Zn$_2$Sn$_2$As$_3$Sb [C2], -1.6% isotropic strain within the (001) plane / HISS / theoretical minimum direct energy gap 0.926 eV / E(ε) − E(0) 5.052 meV atom⁻¹ / average in-plane normal stress (+ tensile, − compressive) -1.935 GPa
La$_{10}$CuAu [I4/mmm] / r2SCAN / unit-cell parameter a 5.320 Å / c-axis length 27.90 Å / crystallographic density D$_x$ 6.938 g cm⁻³ / mean distance to the closest neighbouring atom 3.444 Å
AgCuAl$_2$ [I-4m2] / HSE06 / B$_0$ 98 GPa
Rb2MnSnS4 [I-42m] / LDA / theoretical E$_{gap}$ 1.21 eV
MgPd$_5$ [Cmmm], at 4.5 GPa / HSE06 / lowest zone-centre optic mode frequency (negative when imaginary) 119.1 1/cm
PtAu$_4$ [I4/m] / HSE06 / mean atomic volume 17.0 Å³ per atom
Ga$_3$AlPBi$_3$ [Amm2] / LDA (remark: without LO-TO splitting) / highest optical phonon frequency at Γ 325 1/cm
La$_2$CuAg [R3m] / HSE06 / mean density of states in a window of roughly ±0.2 eV centred on E$_F$ 1.133 states/eV per atom / average electron speed at the Fermi level 2.202 10⁵ m/s
KErPo2 [P6_3/mmc, hexagonal] / r2SCAN / formation enthalpy -1.26 eV per atom
CsAgLi$_2$Sn$_2$S$_4$ [Cm] / HSE06 / electron effective mass m* 0.73 mₑ
In$_2$Al$_2$NSb$_3$ [P-4m2] / HSE06 / theoretical E$_{gap}$ 0.00 eV
HgGa$_2$S$_2$Se$_2$ [C2], shear strain of +4.5% between the [100] and [010] directions / ωB97X / theoretical E$_{gap}$ 6.38 eV
CaAl2Si2O8 [P-3] / PBEsol / mean atomic volume 12.9 Å³ per atom [lab value: CaAl2Si2O8 (P-1): volume = 12.86 Å³/atom (diffraction)]
CaMg$_2$P$_2$ [P-3m1] / PBEsol / C33 98.98 GPa / C44 48.85 GPa / VRH Poisson's ratio 0.208 / v$_L$ (polycrystal) 7.058 km s⁻¹ / S-wave velocity of the polycrystalline material 4.284 km s⁻¹ / elastic Debye temperature θ$_D$ 510.0 K
bismuth vanadium tetraoxide (BiVO$_4$) [I4$_1$/a], in the unit cell of YVO$_4$ / PBEsol (remark: without LO-TO splitting) / highest optical phonon frequency at Γ 839 1/cm [lab value: unstrained BiVO4 (monoclinic scheelite (clinobisvanite), C2/c): highest zone-centre phonon = 826 cm⁻¹ (powder, Raman spectroscopy)]
Hg$_3$Mg$_3$Se$_5$Te [P3m1] / PBEsol / mean atomic volume 28.6 Å³ per atom